crystal	symmetry	case	theory	volume [Å³ per atom]	experimental value
Anh-B (Mg<sub>14</sub>Si<sub>5</sub>O<sub>24</sub>)	-	-1% (001) biaxial strain	r2SCAN	9.6	unstrained Mg14Si5O24 (Pbam): volume = 9.72 Å³/atom (diffraction)
CsPF<sub>4</sub>	C2	-	HSE06	21.8	-
Ir3Fe	Cmcm	-1% biaxial strain in the (001) plane	PBEsol	13.2	-
YLuCu<sub>2</sub>In<sub>4</sub> intermetallic	Amm2	-	MACE-MPA-0 (machine-learned potential)	21.4	-
Ga<sub>2</sub>Y<sub>6</sub>CN	P4/mmm	-	PBEsol	21.4	-
4H-ZnS	-	-	r2SCAN	19.6	volume = 19.81 Å³/atom (4-layer polytype, diffraction)
indium vanadium oxide In<sub>3</sub>VO<sub>4</sub>	Imm2	-	r2SCAN	18.5	-
C<sub>34</sub>H<sub>26</sub>	P-1	-	rVV10	9.4	volume = 10.18 Å³/atom (293 K, diffraction)
indium oxide In<sub>4</sub>O<sub>3</sub>	I4/mmm	-	OFR2	16.2	-
BaMg<sub>2</sub>Au<sub>2</sub> intermetallic	I4/mmm	-	vdW-DF3-opt2	25.0	-
TiReCo4	F-43m	-	r2SCAN	12.2	-
V<sub>3</sub>Cr<sub>5</sub> intermetallic	P4/mmm	+2% (110) biaxial strain	SevenNet-0 (machine-learned potential)	12.1	-
Y2Zn17	R-3m	+1.2% biaxial strain in the (0001) plane	r2SCAN	15.8	unstrained Y2Zn17 (R-3m): volume = 16.07 Å³/atom (diffraction)
Ag<sub>2</sub>Ni intermetallic	P-3m1	-	WC	14.7	-
potassium scandium indium bromide KScIn<sub>2</sub>Br<sub>6</sub>	R3	R3 ordered phase, 60% dissimilar pairs	MACE-MPA-0 (machine-learned potential)	38.7	-
CuK<sub>5</sub>O<sub>2</sub>Te	P4/mmm	-	r2SCAN	28.8	-
neodymium iridium antimonide NdIrSb	I4<sub>1</sub>md	P = 3 GPa	MS-B86bl	23.3	-
ZnHgSi2P4	I-4	-	PBEsol	19.7	-
Zr<sub>4</sub>Au<sub>4</sub>AlGa<sub>3</sub> intermetallic	P-43m	+1% uniaxial deformation along [001]	PBEsol	20.2	-
thallium zinc fluoride Tl<sub>2</sub>ZnF<sub>4</sub>	I4/mmm	-	PET-MAD-S 1.6 (machine-learned potential)	16.7	-
Ti<sub>3</sub>Zr<sub>3</sub>C<sub>2</sub>N<sub>4</sub>	Pmm2	+2.4% uniaxial deformation along [010]	PBEsol	11.0	-
Fe<sub>3</sub>Ni<sub>7</sub> intermetallic	C2/m	-	MACE-MPA-0 (machine-learned potential)	11.2	-
InMnVF6	P312	-	r2SCAN	16.5	-
chromium silver cadmium selenide Cr<sub>4</sub>AgCdSe<sub>8</sub>	F-43m	-	LDA	20.5	-
ScRhGa intermetallic	Pnma	-	r2SCAN	16.9	-
HgCd<sub>3</sub>SeTe<sub>3</sub>	P3m1	-	PBEsol	32.8	-
strontium oxide SrO<sub>2</sub>	Pnma	-1.6% (001) biaxial strain	r2SCAN	17.3	unstrained SrO2 (I4/mmm): volume = 13.76 Å³/atom (diffraction)
Nb<sub>5</sub>W<sub>4</sub>Co intermetallic	P4/mmm	-	SevenNet-l3i5 (machine-learned potential)	16.7	-
TaW<sub>4</sub>Mo<sub>5</sub> intermetallic	P4/mmm	-	r2SCAN	16.0	-
C<sub>2</sub>H<sub>8</sub>N<sub>2</sub>	P2<sub>1</sub>/c	P = 1 GPa	r²SCAN+D3(BJ)	6.4	C2H8N2 (P21/c) at ambient pressure: volume = 7.04 Å³/atom (296 K, diffraction)
A15 AuTa<sub>3</sub>	Pm-3n	-	PET-MAD-S 1.6 (machine-learned potential)	17.7	volume = 17.78 Å³/atom (diffraction)
tetragonal Ru<sub>2</sub>Si<sub>3</sub>	P-4c2	-	PET-OMat-S (machine-learned potential)	14.0	volume = 13.47 Å³/atom (diffraction)